Formula; Space group; Case; Functional; Remark; Result; experimental value
L12 TiCo₃; -; +3% biaxial (110) strain at constant perpendicular cell length; LDA; -; net moment 0.09 μB per atom; -
cubic boron nitride; -; ε_biax = -1% in the (111) plane; PBEsol; -; volume 5.8 Å³ per atom; unstrained BN (F-43m): volume = 5.91 Å³/atom (diffraction)
XA-type Fe₂CoSi; -; -; HSEsol; -; "density of states within about 0.2 eV of the Fermi level 0.526 states/eV per atom; spin polarisation near the Fermi level -49.44 %; largest spin moment on one atom 3.013 μB"; -
La₂Te₂S; R-3m, No. 166; ε_biax = +3% in the (0001) plane; rev-vdW-DF2; -; mean electron mass 0.68 electron masses; -
BaPbHgO₂Cl₂; Cm, No. 8; -; HSE06; -; bulk modulus 31 GPa; -
C₁₈H₁₀Cl₂O₂S₂; P2₁/c, No. 14; -; HSE06+D3; -; calculated smallest direct gap 1.956 eV; -
Li₃BiSe₄; I-42m, No. 121; -; r²SCAN+D3(BJ); -; hole mass (harmonic mean over directions) 0.493 m_e; -
HfZrVTe6; Cm; spins ferromagnetic; HSEsol; -; net moment 0.19 μB per atom; -
FeZnTi₂O₆; R3, No. 146; -; PBEsol; -; volume 10.2 Å³ per atom; -
Zr₂PtS₄Se₂; Cm, No. 8; -; rev-vdW-DF2; -; mean electron mass 0.65 electron masses; -
Sc₃Hf₂N₄; R-3m, No. 166; +0.5% strain applied along the [0001] axis; r²SCAN+D3(BJ)-ATM; -; "density of states within about 0.2 eV of the Fermi level 0.314 states/eV per atom; energy relative to the unstrained cell 0.324 meV/atom; uniaxial stress, positive in tension 1.522 GPa"; -
Nb₇Ge; I4/mmm, No. 139; -; r²SCAN; -; volume 17.7 Å³ per atom; -
Pt₅Ni₇; Pmmm, No. 47; -; MACE-MPA-0 (machine-learned potential); -; lowest optical phonon at the zone centre (negative if imaginary) 70.93 cm⁻¹; -
GeSe2; I-42d; +0.8% biaxial strain in the (001) plane; HSE06; -; "lattice constant a 6.059 Å; lattice constant c 9.444 Å; density 4.417 g/cm³; mean distance to the nearest neighbour 2.370 Å; shortest distance from Ge to its first shell of neighbours 2.370 Å; longest distance from Ge to its first shell of neighbours 2.370 Å"; "unstrained GeSe2 (I-42d): a = 5.731, c = 9.691 Å (powder X-ray diffraction); unstrained GeSe2 (orthorhombic): density = 4.345 g/cm³"
Cd₃Hg₅O₈; P1, No. 1; -; rev-vdW-DF2; -; mean electron mass 1.37 electron masses; -
Ti₃Nb₃Pb₂; R32, No. 155; -; revTPSS; -; net moment 0.11 μB per atom; -
AgS₂TaO₇; Cmcm, No. 63; ε_biax = +0.8% in the (100) plane; PET-OMat-S+D3(BJ) (machine-learned potential); -; volume 14.0 Å³ per atom; -
YS; Fm-3m; on the lattice of LaS; r²SCAN; -; "elastic constant C44 19.08 GPa; Poisson's ratio (Hill average) 0.233; longitudinal speed of sound in a polycrystal 4.257 km/s; transverse speed of sound in a polycrystal 2.512 km/s; elastic Debye temperature 281.4 K"; "unstrained YS (Fm-3m): C44 = 30 GPa, Debye temperature = 358 K (single crystal, calorimetric, low-temperature specific heat); unstrained YS (NaCl type, Fm-3m): Poisson's ratio = 0.284 (polycrystal), longitudinal speed of sound = 5794 m/s (polycrystal), transverse speed of sound = 3181 m/s (polycrystal)"
Sc2Co4SnGe; P4/nmm; -; HISS; doubtful; volume 15.4 Å³ per atom; -
C₁₂H₁₂N₂Te₂; P-1, No. 2; under 8 GPa pressure; HISS; -; mean electron mass 0.61 electron masses; -
CdZn5Se2Te4; P3m1; on the lattice of MgZn5Se2Te4; HSE06; -; mean electron mass 0.13 electron masses; -
Mo4CrSi3; I4/mcm; -; r²SCAN; -; energy of formation -0.36 eV per atom; -
K₅CuP₂; R-3m, No. 166; -; sX-LDA; -; mean electron mass 0.21 electron masses; -
Li₂Ta₂SeS₃; P3m1, No. 156; -; DD-r²SCANH; -; calculated band gap 1.16 eV; -
LaCuCdAs₂; P3m1, No. 156; -; HSE06; -; lowest optical phonon at the zone centre (negative if imaginary) 59.28 cm⁻¹; -
CuAl₂SbSe₂; I-4m2, No. 119; -; HSE06; -; calculated band gap 1.10 eV; -
Na₂Ba₂UO₂S₄; P-1, No. 2; +4.5% biaxial (001) strain at constant perpendicular cell length; DD-r²SCANH; -; calculated band gap 3.25 eV; -
KMgBiI₆; P312, No. 149; under 3 GPa pressure; r²SCAN; -; volume 38.0 Å³ per atom; -
Al₄As₃Sb; P-4m2, No. 115; -; r²SCAN; -; "hole mass (harmonic mean over directions) 0.259 m_e; shear modulus (Hill average) 41.18 GPa; Young's modulus (Hill average) 103.3 GPa; elastic constant C11 133.3 GPa; elastic constant C12 26.35 GPa"; -
BaTaCoO₆; P312, No. 149; up-up-down spin configuration; PBEsol; -; mean distance to the nearest neighbour 1.955 Å; -
Mg₃ZnO₄; Cmmm, No. 65; -; N12-SX; -; calculated band gap 5.43 eV; -
Na₂TaBiSe₆; R-3, No. 148; -; HSE06; doubtful; density of states within about 0.2 eV of the Fermi level 0.416 states/eV per atom; -